Calculated properties

crystal, symmetry, system, experiment, functional, result
CuK2Cl3, Pnma, -, -, r²SCAN+rVV10, magnetization M 0.00 μ_B/atom
Cd2OS, I-42d, -, -, r2SCAN, bulk modulus K 81 GPa
ThCu2Ba2S5, C2/m, -, "band gap 1.86 eV (single crystal, single-crystal optical measurement)", HSE06, computed minimum direct band gap 1.83 eV; computed Eg (with SOC) 1.72 eV
CaBa2As4, Fdd2, -, -, r²SCAN+rVV10, E_f -1.15 eV atom⁻¹
Hf2NiS4, C2/m, -, -, HSE06 with spin-orbit coupling, computed band gap Eg 0.91 eV
MgZn2Be2Te5, C2, carriers: holes, -, "HSE06 with spin-orbit coupling where it matters, averaged at 300 K, over all directions", direction-averaged hole mass from HSE06 0.51 m_e
Y4O3I4, Pmm2, -, -, rev-vdW-DF2, E_f -2.53 eV atom⁻¹
Ca2LiIBr2ClF, P-1, -, -, r²SCAN+rVV10, E_f -2.47 eV atom⁻¹
AlZr3Ge2Si3(023) surface, Cmcm, -, -, r2SCAN, specific surface energy 1.48 J/m2
AlRhCa(201) surface, Pnma, -, -, r2SCAN, specific surface energy 1.11 J/m2
PdAuTl3, P3m1, -, -, r²SCAN+rVV10, bulk modulus K 65 GPa
AlSr2Si2O6N, P-421m, -, -, r2SCAN, D_calc 3.82 g/cc; formation energy with respect to competing phases -17 meV per atom; cohesive energy 6.21 eV atom⁻¹